* CrHfCN (Cm), O substituting for C, 1 in 8: DFT (PBE) lattice constant a 5.438 Å, lattice constant b 3.173 Å, lattice constant c 5.273 Å, mean distance from the doped site to its 6 nearest neighbours 2.300 Å, change in volume per atom 0.048 %
* GaAl3P3As (#25): DFT (PBE) lattice constant a 3.935 Å, lattice constant b 3.935 Å, lattice constant c 11.11 Å
* Ti3Se4Te2 (#164): PBE+D3(BJ) lattice constant a 3.542 Å, lattice constant c 18.20 Å
* Si3H (#164): rev-vdW-DF2 lattice constant a 3.853 Å, lattice constant c 11.26 Å, density 1.956 g/cm³, mean distance to the nearest neighbour 1.931 Å, mean spacing of the layers 11.26 Å
* CdMnSeTe (#8): DFT (PBEsol) lattice constant a 7.397 Å, lattice constant b 4.348 Å, lattice constant c 7.526 Å
* HfWN2 (#174): DFT (PBEsol) lattice constant a 5.217 Å, lattice constant c 5.808 Å, density 14.21 g/cm³, mean distance to the nearest neighbour 2.057 Å, mean distance from Hf to its 6 nearest neighbours 2.192 Å
* tetragonal AIS: r2SCAN meta-GGA lattice constant a 5.894 Å, lattice constant c 11.32 Å; vs experiment: a = 5.828, c = 11.19 Å (chalcopyrite, L.T., 298 K)
* fluorite-type SrCl2 (Fm-3m), Ba substituting for Sr, 1 in 8: r2SCAN meta-GGA lattice constant a 7.040 Å, mean distance from the doped site to its 8 nearest neighbours 3.126 Å, change in volume per atom 1.867 %
* ScGaN2 (R-3m), C substituting for N, 1 in 14: DFT (PBE) lattice constant a 3.159 Å, lattice constant c 14.92 Å, mean distance from the doped site to its 6 nearest neighbours 2.209 Å, change in volume per atom 0.906 %
* BiTaN2S (P-6m2), Pb substituting for Bi, 1 in 6: r2SCAN meta-GGA lattice constant a 3.598 Å, lattice constant c 13.99 Å, mean distance from the doped site to its 3 nearest neighbours 2.517 Å, change in volume per atom 0.389 %
* KLaTi2O6 (#25), H replacing O (H_{O}) (site 4 of 4), 1 in 24: DFT (PBEsol) lattice constant a 3.888 Å, lattice constant b 7.786 Å, lattice constant c 3.891 Å, mean distance from the doped site to its 2 nearest neighbours 2.022 Å, change in volume per atom -0.037 %
* SnGeSSe (Pm): rVV10 lattice constant a 4.527 Å, lattice constant b 3.993 Å, lattice constant c 22.71 Å, density 4.893 g/cm³, mean distance to the nearest neighbour 2.591 Å, β of the conventional cell 90.23 °
* BST50 (#25): DFT (PBEsol) lattice constant a 3.923 Å, lattice constant b 7.842 Å, lattice constant c 3.970 Å
* CdSnGe2O7 (#5): DFT (PBE) lattice constant a 6.980 Å, lattice constant b 8.811 Å, lattice constant c 4.922 Å, density 5.486 g/cm³, mean distance to the nearest neighbour 1.838 Å, β of the conventional cell 102.4 °
* ordered Hg0.5Cd0.5S (#186), Se replacing S (Se_{S}) (next to 3 Cd and 1 Hg), 1 in 16: DFT (PBEsol) lattice constant a 4.160 Å, lattice constant c 13.55 Å, mean distance from the doped site to its 4 nearest neighbours 2.620 Å, change in volume per atom 0.848 %
* wurtzite gallium antimonide: DFT-LDA lattice constant a 4.262 Å, lattice constant c 7.022 Å, density 5.758 g/cm³, mean distance to the nearest neighbour 2.615 Å, shortest distance between two atoms 2.615 Å; vs experiment: GaSb (sphalerite, F-43m): density = 5.619 g/cm³
* ZrTa2Nb3N6 (#8): DFT (PBEsol) lattice constant a 12.17 Å, lattice constant b 2.985 Å, lattice constant c 7.557 Å
* GaAlO3 (#161): DFT-LDA lattice constant a 4.850 Å, lattice constant c 13.09 Å, density 5.408 g/cm³, mean distance to the nearest neighbour 1.870 Å, shortest distance between two atoms 1.862 Å
* Sc2O3 (P-3m1): DFT (PBEsol) lattice constant a 3.355 Å, lattice constant c 5.544 Å, density 4.238 g/cm³, mean distance to the nearest neighbour 2.092 Å, shortest distance between two atoms 2.020 Å; vs experiment: Sc2O3 (Ia-3): density = 3.86 g/cm³ (calculated theoretical (pore-free) density)
* Ga5AlP6 (#156), Sn replacing Ga (Sn_{Ga}) (site 3 of 5), 6.67% Sn: DFT (PBE) lattice constant a 3.918 Å, lattice constant c 19.18 Å, mean distance from the doped site to its 4 nearest neighbours 2.546 Å, change in volume per atom 1.881 %
* NaGe3P3 (Pmc21): DFT (PBE) lattice constant a 3.666 Å, lattice constant b 8.501 Å, lattice constant c 10.54 Å; vs experiment: a = 3.628, b = 8.407, c = 10.332 Å (93 K, diffraction, on the paper's own axes)
* Hf3S2Se2Te2, Bi replacing Te (Bi_{Te}) in a sheet, 1 in 6: r2SCAN meta-GGA lattice constant a 3.736 Å, lattice constant b 19.73 Å, height between the outermost atoms 4.002 Å, mean distance from the doped site to its 3 nearest neighbours 3.008 Å, change in area per atom -1.031 %
* SbAs4 (C2/m): DFT (PBE) lattice constant a 7.644 Å, lattice constant b 3.934 Å, lattice constant c 16.22 Å
* In3Ga3P2Sb4 (#3), Sn replacing In (Sn_{In}) (next to 4 Sb), 1 in 6: DFT (PBE) lattice constant a 6.259 Å, lattice constant b 6.284 Å, lattice constant c 9.714 Å, mean distance from the doped site to its 4 nearest neighbours 2.846 Å, change in volume per atom 0.848 %